First-principles data

PBE+D3(BJ) predicts that TaMoS4 in P-3m1, no. 164 (-0.8% biaxial strain in the (10-10) plane) has an average volume per atom of 18 Å³ per atom.

PBE gives HfZrSe4 in I-4m2, no. 119 an average volume per atom of 27 Å³ per atom.

SevenNet-l3i5 (machine-learned potential) predicts that Ta2Nb3C5 in C2/m, no. 12 has an average volume per atom of 11 Å³ per atom.

MACE-MPA-0 (machine-learned potential) gives Fe7Co in Immm, no. 71 (+1% biaxial strain in the (001) plane) an average volume per atom of 12 Å³ per atom.

rev-vdW-DF2 gives YSc2N3 in Immm, no. 71 (at 8 GPa) an average volume per atom of 12 Å³ per atom.

SevenNet-0 (machine-learned potential) gives trigonal tellurium (remark: doubtful: it relaxed to a cell whose proportions differ from the given one's by over 8%) an average volume per atom of 33 Å³ per atom. Experiment gives it a volume of 33.94 Å³/atom (diffraction).

PET-MAD-S 1.6 (machine-learned potential) predicts that Sn2Si6C7Ge in P3m1, no. 156 (+1.6% biaxial strain in the (0001) plane) has an average volume per atom of 13 Å³ per atom.

PET-OMat-S+D3(BJ) (machine-learned potential) predicts that InGa5P6 in Cm, no. 8 (+1.5% biaxial strain in the (001) plane) has an average volume per atom of 21 Å³ per atom.

PBE predicts that Au4InSn in C2, no. 5 (remark: doubtful: this method may have relaxed the cell to another structure than the given one) has an average volume per atom of 22 Å³ per atom.

SevenNet-0 (machine-learned potential) gives Mg2ZnO3 in I4/mmm an average volume per atom of 10 Å³ per atom.

PBE+D3 predicts that α-quartz silicon dioxide has an average volume per atom of 13 Å³ per atom. When SiO2 (P3221) is measured, the volume is 12.58 Å³/atom (diffraction).

PET-OMat-S (machine-learned potential) predicts that CsRbSnI6 in F-43m, no. 216 has an average volume per atom of 48 Å³ per atom.

SevenNet-0 (machine-learned potential) gives TaMoW2 in F-43m, no. 216 an average volume per atom of 17 Å³ per atom.

WC predicts that NaCl-type lithium hydride has an average volume per atom of 8 Å³ per atom. Measurements on it find a volume of 8.16 Å³/atom (diffraction).

SevenNet-0 (machine-learned potential) gives tetranickel nitride in R-3m, no. 166 an average volume per atom of 10 Å³ per atom.

PBE predicts that KLaZrTiO6 in P2/m, no. 10 (at 4.5 GPa) has an average volume per atom of 13 Å³ per atom.

PBEsol gives ReMoO6 in P4/mmm, no. 123 (+2% biaxial strain in the (001) plane) an average volume per atom of 14 Å³ per atom.

MACE-MPA-0+D3(BJ) (machine-learned potential) predicts that NaNbS3 in R3c, no. 161 has an average volume per atom of 21 Å³ per atom.

PET-MAD-S 1.6 (machine-learned potential) gives ZnC2Se2 in Pc (-2.4% biaxial strain in the (010) plane) an average volume per atom of 15 Å³ per atom.

MACE-MPA-0 (machine-learned potential) predicts that PdNi2 in C2/c, no. 15 has an average volume per atom of 13 Å³ per atom.

PBEsol gives Cd2AsI in P-6m2 (at 0.5 GPa) an average volume per atom of 26 Å³ per atom.

PET-OMAD-S (machine-learned potential) predicts that SnGeCS in R3m (at 4 GPa) has an average volume per atom of 18 Å³ per atom.

PBE predicts that ZrTiSiGe in Pmmm, no. 47 has an average volume per atom of 17 Å³ per atom.

PBE+U predicts that CdCrBO4 in Ccc2, no. 37 has an average volume per atom of 14 Å³ per atom.

GFN1-xTB (tight binding) gives In5P3As2 in R3m, no. 160 (+2.4% biaxial strain in the (0001) plane) an average volume per atom of 28 Å³ per atom.

MACE-MPA-0 (machine-learned potential) gives HfZr2Nb2N5 in R3m, no. 160 (+0.8% biaxial strain in the (0001) plane) an average volume per atom of 12 Å³ per atom.

PET-MAD-S 1.6 (machine-learned potential) gives Li2ClI in P3m1 an average volume per atom of 26 Å³ per atom.

PBE predicts that rock-salt PbSe in Fm-3m has an average volume per atom of 30 Å³ per atom. In the lab, it shows a volume of 28.45 Å³/atom (120 K, diffraction).

RPBE gives Ba3Ti2NbO9 in Cmmm, no. 65 an average volume per atom of 14 Å³ per atom.

PBEsol predicts that Y2GeMoS8 in I-4m2, no. 119 (-1% biaxial strain in the (001) plane) has an average volume per atom of 24 Å³ per atom.

PBE+D3 gives cubic antiperovskite Ca3NBi an average volume per atom of 23 Å³ per atom. As measured, it has a volume of 23.36 Å³/atom (diffraction).

PET-OMAD-S+D3(BJ) (machine-learned potential) predicts that AlB5P6 in P-6m2, no. 187 has an average volume per atom of 16 Å³ per atom.